{"formula": "GdFeO3-type BiO3Rh", "xc": "DFT (r2SCAN)", "volume [Å³/atom]": 12.2}
{"formula": "ZnSnNCl", "sg": "Pna21", "xc": "DFT (r2SCAN)", "volume [Å³/atom]": 19.4}
{"formula": "Ti8C5", "sg": "R-3m", "xc": "DFT (r2SCAN)", "volume [Å³/atom]": 12.4}
{"formula": "BiMn6O12P", "sg": "F-43m", "xc": "DFT (r2SCAN)", "volume [Å³/atom]": 11.3}
{"formula": "NaBrF4", "sg": "I4/mcm", "xc": "DFT (r2SCAN)", "volume [Å³/atom]": 14.2}
{"formula": "dimagnesium silicide", "sg": "Cmc21", "xc": "DFT (PBE)", "volume [Å³/atom]": 20.1, "experiment": "Mg2Si (Fm-3m): volume = 21.34 Å³/atom (diffraction)"}
{"formula": "boron fluoride oxide", "sg": "I4mm", "xc": "r²SCAN0", "volume [Å³/atom]": 54.0}
{"formula": "LaLuF6", "sg": "P21/m", "xc": "DFT (r2SCAN)", "volume [Å³/atom]": 12.9}
{"formula": "germanium(II) bromide", "sg": "Pmn21", "xc": "r²SCAN+rVV10", "volume [Å³/atom]": 30.3, "experiment": "GeBr2 (P21/c): volume = 30.49 Å³/atom (diffraction)"}
{"formula": "NaLiS", "sg": "P4/nmm", "xc": "r²SCAN+rVV10", "volume [Å³/atom]": 17.2}
{"formula": "MgMn2Ni3Si3", "sg": "Pnma", "xc": "DFT (r2SCAN)", "volume [Å³/atom]": 12.7}
{"formula": "Co2Mn", "sg": "P-3m1", "xc": "DFT (r2SCAN)", "volume [Å³/atom]": 11.6}